Simulation summary

| Formula | Space group | System | Theory | Remark | Result | experimental value |
|---|---|---|---|---|---|---|
| Li9 N1 S3 | Pm-3m | - | r2SCAN | - | ΔEf -1.18 eV per atom | - |
| Ba1 Br6 O2 U1 | P1 | - | r2SCAN | - | ν (strongest Raman line) 226 cm^-1; Raman efficiency of the most intense line above 50 cm⁻¹ 3379.6 10⁻⁹ per cm and steradian; Raman efficiency summed over all non-longitudinal modes above 50 cm⁻¹ 7893.3 10⁻⁹ per cm and steradian; area of the strongest Raman peak normalized to the total area above 50 cm⁻¹ (LO phonons omitted) 43 %; ω_max(Γ) without LO-TO splitting 859 cm^-1 | - |
| monoclinic Ga₂S₃ | Cc | - | r²SCAN+rVV10 | - | volume per atom 21.4 Å³ per atom | volume 21.34 Å³/atom (294 K, diffraction) |
| Li2TlFeF6 | R-3 | - | r²SCAN+U | - | volume per atom 13.4 Å³ per atom | - |
| Tl4Ta2S11 | P-1 | - | r²SCAN, of the electrons alone, at long wavelengths | - | linear birefringence 0.113; n 2.603 | - |
| H4 K1 Pd1 | P4/mmm | - | r²SCAN+rVV10 | - | density 3.85 g cm⁻³; signed distance to the hull of all other phases (positive above) 37 meV/atom; cohesive energy of the solid 2.66 eV per atom; total DOS at the Fermi energy 0.06 per eV per atom | - |
| Ca2 H2 Te3 | R-3m | - | r²SCAN+rVV10 | - | density 3.93 g cm⁻³; signed distance to the hull of all other phases (positive above) 171 meV/atom; cohesive energy of the solid 3.30 eV per atom | - |
| Hf1 Tc4 Zr1 | F-43m | - | anisotropic Eliashberg theory in PBEsol | - | superconducting transition temperature from anisotropic Eliashberg theory 17.2 K | - |
| SrMgRhH6 | F-43m | - | linear response in PBEsol | - | electron-phonon coupling parameter λel-ph 2.36 | - |
| Ir1 Li2 Pt1 | P-6m2 | - | r²SCAN+rVV10 | - | ΔEf -0.39 eV per atom | - |
| Ca1 In2 Rh1 | Cmcm | - | r²SCAN, for the best-conducting or the mean polarisation | above a zero of ε1 at 2.57 eV that is too damped to count | energy ħω_pl of the lowest plasma resonance (highest-conductivity or mean polarisation) 12.08 eV | - |
| CsTlTeS2 | Cc | - | r²SCAN+rVV10 | - | orientation-averaged dn/dp 144.48 10⁻³ per GPa; largest stress-optical coefficient 171.85 per TPa; highest AO figure of merit for longitudinal acoustic waves 2085.8 10⁻¹⁵ s³/kg; largest Brillouin scattering figure of merit n⁷p²/ρv 14486.2 10⁻⁹ m² s/kg | - |
| Be1 I4 K1 Na1 | Pnma | - | HSE06 | - | computed VBM–CBM gap 5.10 eV | - |
| O4 Rb1 Re1 | I-42m | - | r2SCAN | - | volume per atom 21.6 Å³ per atom | - |
| Ac1 Au1 Sb2 | P4/nmm | - | r²SCAN+rVV10 | - | density 9.93 g cm⁻³; cohesive energy of the solid 4.15 eV per atom; total DOS at the Fermi energy 0.212 per eV per atom | - |
| Ba2 Pb1 | P4/nmm | - | r²SCAN with spin-orbit coupling | - | E_inv (r2SCAN, negative for inverted bands) -0.27 eV | - |
| Ge3 Mn1 Te4 | R3m | - | r²SCAN+rVV10 | - | mh* along the heaviest direction 0.25 m_0; splitting between the top two valence bands at the VBM 0.00 eV; minimum interband spacing to the next-higher band over near-edge electron states 0.00 eV; minimum VB1–VB2 splitting over states near the VBM 0.00 eV | - |
| K1 Si1 | P-43n | - | r2SCAN | - | net spin moment 0.00 μB per atom | - |
| wurtzite-derived Mg₂SbN₃ | - | gap: HSE06, wavelength: 589, thickness: 500 | an independent-particle absorption spectrum (r²SCAN+rVV10, shifted to HSE06's gap) | - | computed offset of the absorption edge above Eg 0.24 eV; spread in the absorption edge across light polarizations 0.49 eV; optical absorption coefficient α at 589 nm 0.52 per μm; theoretical maximum solar cell efficiency for a film 500 nm thick 17.2 %; real part of the complex refractive index at 589 nm 2.42; birefringence at 589 nm 0.079 | - |
| Pb1 Pt1 Se1 | P2₁3 | - | r2SCAN | - | net spin moment 0.00 μB per atom | - |
| Bi1 Cs2 Na1 | F-43m | temperature: 300 | PET-OMAD, anharmonic (SCPH) (on a structure that the potential relaxed and DFT didn't) | - | MLIP-based SCPH lowest static phonon frequency of the superlattice at 300 K 13 cm^-1; lowest static phonon frequency among unit-cell-doubling modes at 300 K from SCPH using a machine-learning interatomic potential 19 cm^-1; static-limit frequency of the softest q = 0 optical phonon (if polar) at 300 K from SCPH with a machine-learned force field 47 cm^-1; lattice anharmonicity σ from SCPH calculations at 300 K with a machine-learned force field 0.34; vibrational free energy at 300 K from SCPH with a machine-learned potential -100.2 meV/atom; dynamical stabilization temperature (SCPH, machine-learned potential) 0.0 K | - |
| beta-Si3N4 | P63/m | - | r²SCAN+rVV10 | - | ΔEf -1.34 eV per atom | formation enthalpy -828 kJ/mol (powder, 298.15 K, fluorine combustion calorimetry) |
| As2 Na6 S7 | R3 | - | r2SCAN | - | net spin moment 0.00 μB per atom | - |
| BC2N | Pmm2 | - | r2SCAN | - | volume per atom 5.9 Å³ per atom | - |
| Li4ZnAl3 | P-4m2 | - | r2SCAN | - | degree of current spin polarization (negative when minority-spin dominated) 0.0 % | - |
| O3 Pb2 Rb2 | R-3m | - | HSE06 | - | ΔEf -1.18 eV per atom | - |
| φ-AgIn₂ | I4/mcm | - | linear response in PBEsol | - | electron-phonon coupling parameter λel-ph 0.61 | - |
| Sr3Pb5TeBr14 | Imm2 | - | r2SCAN | - | volume per atom 31.9 Å³ per atom | - |
| H2 Na1 Pd3 | Cmmm | - | r2SCAN | - | density 7.05 g cm⁻³; cohesive energy of the solid 2.99 eV per atom; total DOS at the Fermi energy 0.25 per eV per atom | - |
| Li2 O4 U1 | C2/m | - | r2SCAN | - | average sound velocity vm 2.63 km/s; longitudinal sound velocity along the fastest direction 7.12 km/s; slowest speed of sound in any crystal direction 1.60 km/s; polycrystalline acoustic impedance 26.3 MRayl; minimum lattice thermal conductivity at 300 K (Cahill model) 0.89 W/(m·K) | - |
| In1 Li1 Mg4 | Amm2 | - | r2SCAN | - | net spin moment 0.00 μB per atom | - |
| Al1 K1 O4 Ti1 | Pnn2 | - | r2SCAN | - | net spin moment 0.00 μB per atom | - |